First-principles data

W [Pm-3n] / spline MEAM (force field) / average volume per atom: 15.9 Å³ per atom [expt.: volume = 16.42 Å³/atom (diffraction)]
MoHf3N4 [Pmm2] / PET-OMAD-S (machine-learned potential) / average volume per atom: 10.9 Å³ per atom
RuRbO3 [R-3m] / HSE06 hybrid DFT / average volume per atom: 15.4 Å³ per atom
ZnLa2Ge [Fm-3m] / r2SCAN meta-GGA / average volume per atom: 26.3 Å³ per atom